Calculated properties

L12 Fe3Ge was studied in PBE, where its density equals 8.287 g/cm³, its average nearest-neighbor distance ⟨dNN⟩ equals 2.572 Å, its lattice parameter a equals 3.637 Å and its mean bond length between the Ge site and its 12 nearest neighbours equals 2.572 Å. In experiments on Fe3Ge (Pm-3m), a = 3.66 Å (cubic L1_2 (ε1)).

κ-Fe3AlC (space group Pm-3m) was studied in r2SCAN, where its density equals 6.283 g/cm³, its average nearest-neighbor distance ⟨dNN⟩ equals 2.054 Å, its lattice parameter a equals 3.793 Å and its mean bond length between the Fe site and its 2 nearest neighbours equals 1.897 Å. When Fe3AlC (Pm-3m) is measured, a = 3.758 Å (CaTiO3 type).

Within PBEsol, the sodium lanthanum manganese oxide NaLaMn2O6 (space group P4/mmm) (spins alternating (001) planes) is found to have a density of 5.786 g/cm³ and an average nearest-neighbor distance ⟨dNN⟩ of 2.007 Å.

Within PBEsol, the yttrium scandium gallium nitride Y2Sc2GaN5 (space group R3m) is found to have a density of 5.615 g/cm³, an average nearest-neighbor distance ⟨dNN⟩ of 2.267 Å, a lattice parameter a of 3.262 Å, a length of lattice vector c of 39.22 Å and a mean bond length between the Ga site and its 6 nearest neighbours of 2.212 Å.

V6O7F5 (space group Amm2) (Amm2 order with 60% unlike pairs) was studied in PBEsol, where its density equals 4.513 g/cm³, its average nearest-neighbor distance ⟨dNN⟩ equals 1.922 Å, its lattice parameter a equals 8.721 Å, its lattice parameter b equals 6.330 Å and its length of lattice vector c equals 6.835 Å.

Within PBEsol, CdSc2O4 (space group R3m) is found to have a density of 4.755 g/cm³, an average nearest-neighbor distance ⟨dNN⟩ of 2.059 Å, a lattice parameter a of 6.316 Å, a length of lattice vector c of 16.15 Å and a mean first-shell distance ⟨R⟩ for the Sc site of 2.092 Å.

Within LDA, the Mg-Pr-Cu compound Mg2PrCu9 (space group P6_3/mmc) is found to have a density of 7.673 g/cm³, an average nearest-neighbor distance ⟨dNN⟩ of 2.518 Å, a lattice parameter a of 4.913 Å, a length of lattice vector c of 15.77 Å and a mean bond length between the Pr site and its 20 nearest neighbours of 3.098 Å. In the lab, it shows a = 5.04, c = 16.26 Å (hexagonal, ordered CeNi3-derived, 300 K, powder x-ray diffraction).

Within PBEsol, the Ni-Au-Sn compound NiAuSn8 (space group C222) is found to have a density of 8.518 g/cm³, an average nearest-neighbor distance ⟨dNN⟩ of 2.713 Å and a mean bond length between the Ni site and its 8 nearest neighbours of 2.697 Å.

Within PBEsol, Sn2GePb5 (space group P3m1) is found to have a density of 7.530 g/cm³, an average nearest-neighbor distance ⟨dNN⟩ of 2.848 Å, a lattice parameter a of 4.707 Å, a length of lattice vector c of 30.95 Å and a mean bond length between the Pb site and its 4 nearest neighbours of 2.910 Å.

the Ni-Au-Pd-In compound NiAuPd2In2 (space group P3m1) was studied in PBEsol, where its density equals 12.11 g/cm³, its average nearest-neighbor distance ⟨dNN⟩ equals 2.677 Å, its lattice parameter a equals 4.463 Å, its length of lattice vector c equals 5.547 Å and its mean bond length between the Pd site and its 14 nearest neighbours equals 2.932 Å.

the Hf-Ag compound Hf2Ag (space group I4/mmm) was studied in r2SCAN, where its density equals 12.57 g/cm³, its average nearest-neighbor distance ⟨dNN⟩ equals 3.002 Å, its lattice parameter a equals 3.204 Å, its length of lattice vector c equals 11.96 Å and its mean bond length between the Ag site and its 12 nearest neighbours equals 3.069 Å.

Within PBE+D3(BJ), hafnium oxide (HfO2) (space group P-3m1) (remark: doubtful) is found to have a density of 8.249 g/cm³. Experimentally, HfO2 (tetragonal, P42/nmc) has a density of 10 g/cm³.

half-Heusler HfNiSi was studied in PBEsol, where its density equals 9.413 g/cm³, its average nearest-neighbor distance ⟨dNN⟩ equals 2.477 Å, its lattice parameter a equals 5.720 Å and its mean bond length between the Ni site and its 8 nearest neighbours equals 2.477 Å.

Within PBE, Ga3SbAs2 (space group P3m1) is found to have a density of 5.145 g/cm³, an average nearest-neighbor distance ⟨dNN⟩ of 2.520 Å, a lattice parameter a of 4.182 Å, a length of lattice vector c of 10.25 Å and a mean bond length between the Sb site and its 4 nearest neighbours of 2.632 Å.

Within PBE, the Ca-Zn compound CaZn5 (space group P6/mmm) is found to have a density of 5.678 g/cm³, an average nearest-neighbor distance ⟨dNN⟩ of 2.708 Å, a lattice parameter a of 5.426 Å, a length of lattice vector c of 4.209 Å and a mean first-shell distance ⟨R⟩ for the Zn site of 2.653 Å. In the lab, CaZn5 (P6/mmm) shows a = 5.39, c = 4.22 Å (D2d).

Hf2Si4C3Ge3 (space group P3m1) was studied in rev-vdW-DF2, where its density equals 6.198 g/cm³, its average nearest-neighbor distance ⟨dNN⟩ equals 2.122 Å, its lattice parameter a equals 3.305 Å, its length of lattice vector c equals 20.49 Å and its mean first-shell distance ⟨R⟩ for the Hf site equals 2.267 Å.

A15 V3Si (space group Pm-3n) (+0.5% biaxial strain in the (001) plane) was studied in PBEsol, where its density equals 5.950 g/cm³, its average nearest-neighbor distance ⟨dNN⟩ equals 2.380 Å, its minimum first-shell distance around V equals 2.307 Å, its longest V–neighbour distance in the first coordination sphere equals 2.863 Å and its perpendicular strain ε⊥ along the (001) normal equals -0.659 %. As measured, unstrained V3Si (A15, Pm-3n) has a density of 5.7 g/cm³.

the aluminum gallium arsenide Al2GaAs3 (space group P3m1) was studied in PBEsol, where its density equals 4.220 g/cm³, its average nearest-neighbor distance ⟨dNN⟩ equals 2.456 Å, its lattice parameter a equals 4.013 Å, its length of lattice vector c equals 9.829 Å and its mean bond length between the Al site and its 4 nearest neighbours equals 2.458 Å.

Within r2SCAN, ZrSi3C2Ge2 (space group Cmm2) is found to have a density of 4.417 g/cm³, an average nearest-neighbor distance ⟨dNN⟩ of 2.061 Å, a lattice parameter a of 6.173 Å, a lattice parameter b of 7.495 Å, a length of lattice vector c of 5.603 Å and a mean bond length between the Zr site and its 4 nearest neighbours of 2.446 Å.

Within PBE, cubic strontium cobaltite (-0.8% biaxial strain in the (001) plane) is found to have a density of 5.773 g/cm³, an average nearest-neighbor distance ⟨dNN⟩ of 2.065 Å, a minimum first-shell distance around Sr of 2.688 Å, a longest Sr–neighbour distance in the first coordination sphere of 2.713 Å and a perpendicular strain ε⊥ along the (001) normal of 1.085 %. Experiment gives unstrained SrCoO3 (perovskite, Pm-3m) a density of 5.605 g/cm³ (from unit-cell volume).

Within PBEsol, the Mg-V-Ga compound Mg14VGa (space group Amm2) is found to have a density of 2.262 g/cm³, an average nearest-neighbor distance ⟨dNN⟩ of 3.035 Å, a lattice parameter a of 10.10 Å, a lattice parameter b of 6.178 Å, a length of lattice vector c of 10.85 Å and a mean bond length between the V site and its 12 nearest neighbours of 3.057 Å.

vacancy-ordered double perovskite Cs2SnBr6 (space group Fm-3m) was studied in r2SCAN, where its density equals 4.336 g/cm³, its average nearest-neighbor distance ⟨dNN⟩ equals 2.909 Å, its lattice parameter a equals 10.98 Å and its mean bond length between the Cs site and its 12 nearest neighbours equals 3.883 Å. Experimentally, it has a = 10.79 Å (J1_1 (K2PtCl6 type), diffraction).

Within PBE, RhCu (space group R-3m) is found to have a density of 10.45 g/cm³, an average nearest-neighbor distance ⟨dNN⟩ of 2.639 Å, a lattice parameter a of 2.671 Å, a length of lattice vector c of 12.85 Å and a smallest separation between any rhodium atom and another atom of 2.639 Å.

Nb2OC (space group Imm2) was studied in PBEsol, where its density equals 8.034 g/cm³, its average nearest-neighbor distance ⟨dNN⟩ equals 2.229 Å, its lattice parameter a equals 2.922 Å, its lattice parameter b equals 2.936 Å, its length of lattice vector c equals 10.30 Å and its mean bond length between the O site and its 6 nearest neighbours equals 2.263 Å.

the magnesium yttrium gallium oxide MgYGaO4 (space group I4mm) was studied in PBE, where its density equals 4.994 g/cm³, its average nearest-neighbor distance ⟨dNN⟩ equals 1.944 Å, its lattice parameter a equals 3.743 Å and its mean first-shell distance ⟨R⟩ for the Mg site equals 1.948 Å.

Within PBE, mercuric fluoride (HgF2) (space group Fm-3m) is found to have a density of 8.782 g/cm³, an average nearest-neighbor distance ⟨dNN⟩ of 2.447 Å, a lattice parameter a of 5.651 Å and a mean bond length between the Hg site and its 8 nearest neighbours of 2.447 Å. Measurements on it find a = 5.54 Å (fluorite type).

the magnesium cadmium telluride MgCd2Te3 (space group P3m1) was studied in PBEsol, where its density equals 5.153 g/cm³, its average nearest-neighbor distance ⟨dNN⟩ equals 2.799 Å, its lattice parameter a equals 4.584 Å, its length of lattice vector c equals 11.19 Å and its mean bond length between the Mg site and its 4 nearest neighbours equals 2.790 Å.

Within PBE, the indium gallium aluminum phosphide In2GaAlP4 (space group P-4m2) is found to have a density of 3.980 g/cm³, an average nearest-neighbor distance ⟨dNN⟩ of 2.445 Å, a lattice parameter a of 4.044 Å, a length of lattice vector c of 11.49 Å and a mean bond length between the P site and its 4 nearest neighbours of 2.482 Å.

Within PBEsol, the sodium ytterbium sulfide NaYbS2 (space group R-3m) is found to have a density of 5.080 g/cm³, an average nearest-neighbor distance ⟨dNN⟩ of 2.725 Å, a lattice parameter a of 3.864 Å, a length of lattice vector c of 19.74 Å and a mean bond length between the S site and its 6 nearest neighbours of 2.775 Å. When NaYbS2 (R-3m) is measured, a = 3.901, c = 19.736 Å (diffraction).

Within PBEsol, Pb2BiAsO6 (space group P4/mmm) is found to have a density of 9.232 g/cm³, an average nearest-neighbor distance ⟨dNN⟩ of 2.169 Å, a lattice parameter a of 4.168 Å, a length of lattice vector c of 8.225 Å and a mean bond length between the As site and its 2 nearest neighbours of 1.903 Å.

PtCo3GeSi3 (space group Pm) was studied in PBE, where its density equals 8.435 g/cm³, its average nearest-neighbor distance ⟨dNN⟩ equals 2.315 Å, its lattice parameter a equals 5.297 Å, its lattice parameter b equals 3.263 Å, its length of lattice vector c equals 6.022 Å and its β (conventional cell) equals 90.33 °.

B2AsSb (space group P3m1) was studied in PBE, where its density equals 5.641 g/cm³, its average nearest-neighbor distance ⟨dNN⟩ equals 2.137 Å, its lattice parameter a equals 3.552 Å, its length of lattice vector c equals 5.880 Å and its mean bond length between the B site and its 4 nearest neighbours equals 2.186 Å.